ZrCr2 (space group Cmcm) | DFT (r2SCAN) | largest atomic moment 2.66 μB | magnetisation 0.02 T | size of the spin polarisation at Fermi level 1 % | lead of parallel spins over the best other order -91 meV per magnetic atom
CaLa2C (space group P-3m1), (10-13) surface | DFT (r2SCAN) | surface energy 0.60 J/m²
YCu6O8I (space group Fm-3m) | r2SCAN, with independent particles | film's extinction coefficient k at 193 nm 1.15 | film's refractive index n at 193 nm 2.23
rhombohedral Cd1 Ga1 P1 S1 (space group R3m) | a fit to the RPA's screening (on r2SCAN's bands) | inverse range of the screening 1.24 Å⁻¹
tetragonal C1 Dy2 O1 (space group I4_1/amd) | DFT (r2SCAN) | density 9.70 g/cm³ | energy above competing phases -46 meV/atom | states at Fermi level 0.05 per eV per atom
orthorhombic Ge1 S2 Sc4 (space group Cmcm) | r2SCAN+rVV10 | volume 19.2 Å³ per atom
monoclinic Ba1 O9 Te4 (space group C2/c) | hybrid DFT (HSE06) | calculated band gap 4.30 eV
perovskite YCrO3 | r2SCAN+U | shear modulus 106 GPa | Young's modulus 272 GPa
hexagonal Al2 Au2 Sn1 (space group P6_3/mmc) | Meep, on r2SCAN | contrast of the mask's dense lines 93.9 % | mask's difference in best focus between two pitches 14.7 nm
Ni3TeO6 (space group R3) | DFT (r2SCAN) (remark: the magnetic order is undecided) | largest atomic moment 1.63 μB | magnetisation 0.00 T | lead of parallel spins over the best other order -18 meV per magnetic atom [measured: ordered moment = 2.03 μB (for Ni, neutron powder diffraction)]
MnGe(P2O7)2 (space group P1) | r2SCAN+U | shear modulus 55 GPa | Young's modulus 137 GPa
pseudowollastonite-type SrGeO3 | DFT (r2SCAN) | calculated band gap 4.13 eV [measured: band gap = 5.2 eV (optical transmission)]
KSi3As3 (space group Pbam) | DFT (r2SCAN) | density 3.23 g/cm³ | energy above competing phases -53 meV/atom | cohesive energy 3.69 eV/atom
monoclinic Cu2 Mg1 Se3 Si1 Te1 (space group Cm) | an optimally tuned hybrid (PBE-based) | tuned share of exact exchange at short range 27.5 % | spread of the Wannier function that it's tuned on 0.71 Å²
Ta5Ga3B (space group P63/mcm) | DFT (r2SCAN) | formation energy -0.50 eV per atom
Ho2FeAl3 (space group R-3m), (02-21) surface | r2SCAN+rVV10 | surface energy 1.65 J/m²